Computed values

According to r2SCAN, 3R-TaS2 (R3m) has a density of states within about 0.2 eV of the Fermi level of 0.707 states/eV per atom and a mean Fermi velocity of 2.836 10⁵ m/s.

At the r2SCAN level, rhombohedral H2TiTeO6 (R-3) (remark: doubtful) shows a hole mass (harmonic mean over directions) of 1.162 m_e.

According to r2SCAN, cubic GaFe3O (Pm-3m) has a density of states within about 0.2 eV of the Fermi level of 0.648 states/eV per atom, a spin polarisation near the Fermi level of -23.13 % and a largest spin moment on one atom of 2.346 μB.

According to r2SCAN, Pt2SbAs (P-6m2) (+2% biaxial strain in the (0001) plane) (remark: doubtful: the average over energy may be far from the value at the Fermi level itself, and can even change the other way) has a density of states within about 0.2 eV of the Fermi level of 0.432 states/eV per atom.

According to PBE+D3(BJ), hexagonal AlBN2 (P-6m2) (pressure: 8 GPa) has a change in volume of -15.33 %.

According to PET-OMat-S (machine-learned potential), tetragonal ordered Sr0.5Ca0.5MnBi2 (P4mm) (uniaxial strain ε = -1.2% along [100]) (remark: not the ground state) has an energy relative to the unstrained cell of 0.670 meV/atom and a uniaxial stress, positive in tension of -0.601 GPa.

According to HSE06@PBE, monoclinic ordered ZnS0.5Se0.5 (Cm) (under biaxial strain of -0.5% in the (100) plane) has a calculated band gap of 2.78 eV.

When VCsBr3 (P63/mmc) is measured, the ordered moment is 1.8 μB (CsNiCl3 type, for V, extrapolated to 0 K, neutron diffraction). According to PBEsol, hexagonal VCsBr3 (P63/mmc) has a largest spin moment on one atom of 2.482 μB.

At the HSE06@PBE level, Li5PH2 (P4/mmm) shows a calculated smallest direct gap of 1.290 eV.

According to LDA, Pd5CoSi2Ge (Amm2) (-2% uniaxial strain along [100]) has a density of states within about 0.2 eV of the Fermi level of 0.446 states/eV per atom.

At the r2SCAN level, an atomically thin sheet of VS2 (biaxial strain ε∥ = +2.4%) (remark: doubtful) shows an ionization energy of 5.80 eV.

In the lab, unstrained CrSBr (orthorhombic FeOCl-type, Pmmn) shows an ordered moment of 3.09 μB (for Cr, 1.8 K, neutron powder diffraction). According to LDA, orthorhombic CrSBr (Pmmn) (uniaxial strain ε = -1.6% along [001]) has a largest spin moment on one atom of 2.670 μB, an energy relative to the unstrained cell of 0.404 meV/atom and a uniaxial stress, positive in tension of -0.398 GPa.

At the MACE-MPA-0 (machine-learned potential) level, MgCdZnSe3 (P3m1) shows a volume of 27.0 Å³/atom.

According to AM05, CaYAl8 (Cmmm) has a density of states within about 0.2 eV of the Fermi level of 0.537 states/eV per atom.

According to PBE, rhombohedral NbZr3C4 (R-3m) has a volume of 12.6 Å³/atom.

According to LDA, tetragonal Os2LuSi2 (I4/mmm) has a density of states within about 0.2 eV of the Fermi level of 0.594 states/eV per atom.

At the RPBE level, trigonal ordered Cd0.5Hg0.5S0.5Se0.5 (P3m1) shows an elastic constant C44 of 11.51 GPa, a Poisson's ratio (Hill average) of 0.353, a longitudinal speed of sound in a polycrystal of 3.186 km/s, a transverse speed of sound in a polycrystal of 1.519 km/s and an elastic Debye temperature of 163.6 K.

At the PBE level, orthorhombic Si3Ge2C3 (Cmm2) (under biaxial strain of +1.5% in the (001) plane) shows a volume of 13.8 Å³/atom.

According to PBEsol, In3PAs2 (Imm2) has a volume of 27.3 Å³/atom.

At the PBEsol level, Ag2CoSn (P4/nmm) (+2.4% shear strain between [001] and [110]) shows a density of states within about 0.2 eV of the Fermi level of 0.469 states/eV per atom, an energy relative to the unstrained cell of 0.914 meV/atom and a shear stress of 0.829 GPa.

At the LDA level, orthorhombic Ga10Ni2ScY (Pmmm) ([100]–[001] shear strain: +4.5%) shows a calculated band gap of 0.00 eV.

At the PBE level, tetragonal V2YLaO6 (P4/mmm) (remark: not the ground state) shows a formation energy of -2.75 eV/atom.

According to vdW-DF2, cubic Zn3Ta (Pm-3m) has a density of states within about 0.2 eV of the Fermi level of 0.350 states/eV per atom and a mean Fermi velocity of 5.501 10⁵ m/s.

At the r2SCAN level, Ta2MoCN2 (Amm2) (+1.2% shear strain between [001] and [100]) shows a mean distance to the nearest neighbour of 2.060 Å, a shortest distance from Ta to its first shell of neighbours of 2.158 Å and a longest distance from Ta to its first shell of neighbours of 2.184 Å.